{"compound": "CaMnZnF6", "space_group": "No. 149", "method": "MACE-MPA-0 (machine-learned potential)", "bulk modulus B [GPa]": 74}
{"compound": "ordered HfGe0.5Si0.5O4", "space_group": "No. 82", "method": "SevenNet-0 (machine-learned potential)", "bulk modulus B [GPa]": 226}
{"compound": "KCdInCl6", "space_group": "No. 149", "system": "on the lattice of RbCdInCl6", "method": "PBEsol", "bulk modulus B [GPa]": 13}
{"compound": "LuSc2InN4", "space_group": "No. 10", "method": "MACE-MPA-0 (machine-learned potential)", "bulk modulus B [GPa]": 184}
{"compound": "Al2ZrO5", "space_group": "No. 63", "method": "HISS", "bulk modulus B [GPa]": 179}
{"compound": "ordered GaInSe1.5Te1.5", "space_group": "No. 10", "method": "rVV10", "bulk modulus B [GPa]": 38}
{"compound": "CsMg3ZnPAs2", "space_group": "No. 25", "method": "MACE-MPA-0+D3(BJ) (machine-learned potential)", "bulk modulus B [GPa]": 29}
{"compound": "CoNi2Hg", "space_group": "No. 123", "system": "on the lattice of CoNi2Zn", "method": "r2SCAN", "bulk modulus B [GPa]": 360}
{"compound": "rock-salt GaP", "space_group": "Fm-3m", "method": "PBEsol", "bulk modulus B [GPa]": 101, "experimental value": "GaP (zincblende, F-43m): bulk modulus 88.7 GPa"}
{"compound": "Mn5Al6", "space_group": "No. 71", "method": "PET-OMat-S (machine-learned potential)", "bulk modulus B [GPa]": 108}
{"compound": "V5AlC2", "space_group": "Immm", "method": "PBEsol", "bulk modulus B [GPa]": 225}
{"compound": "SrPd2Si2", "space_group": "No. 129", "method": "PBEsol", "bulk modulus B [GPa]": 107}
{"compound": "Pd4AuIn", "space_group": "C2/m", "method": "PBEsol", "bulk modulus B [GPa]": 179}
{"compound": "CsSrP", "space_group": "No. 129", "system": "on the lattice of CsCaP", "method": "PBEsol", "bulk modulus B [GPa]": 31}
{"compound": "As2TeSeBr2", "space_group": "No. 6", "method": "PET-OMat-S+D3(BJ) (machine-learned potential)", "bulk modulus B [GPa]": 22}
{"compound": "MoRuGe", "space_group": "No. 187", "method": "r2SCAN", "bulk modulus B [GPa]": 251}
{"compound": "PtGeO", "space_group": "No. 29", "method": "PBEsol", "bulk modulus B [GPa]": 171}
{"compound": "TiSn3S6Se2", "space_group": "No. 5", "method": "PET-OMat-S (machine-learned potential)", "bulk modulus B [GPa]": 37}
{"compound": "LaZrAs2", "space_group": "No. 166", "method": "SevenNet-l3i5 (machine-learned potential)", "bulk modulus B [GPa]": 88}
{"compound": "La5YAs6", "space_group": "No. 12", "method": "SevenNet-0 (machine-learned potential)", "bulk modulus B [GPa]": 64}
{"compound": "Al5GaNP3As2", "space_group": "No. 6", "method": "GFN1-xTB (tight binding)", "bulk modulus B [GPa]": 69}
{"compound": "Ba2YTaO6", "space_group": "P4/mmm", "method": "MACE-MPA-0 (machine-learned potential)", "bulk modulus B [GPa]": 127, "experimental value": "Ba2YTaO6 (Fm-3m): bulk modulus 157 GPa (powder, synchrotron X-ray diffraction in a diamond anvil cell)"}
{"compound": "Sr3PbCu2O6", "space_group": "No. 2", "system": "P-1 order with 44% unlike pairs", "method": "SevenNet-l3i5 (machine-learned potential)", "bulk modulus B [GPa]": 94}
{"compound": "MgNbFe2", "space_group": "Fm-3m", "method": "HSE06", "remark": "doubtful: the cell is unstable against strain in DFT", "bulk modulus B [GPa]": 110}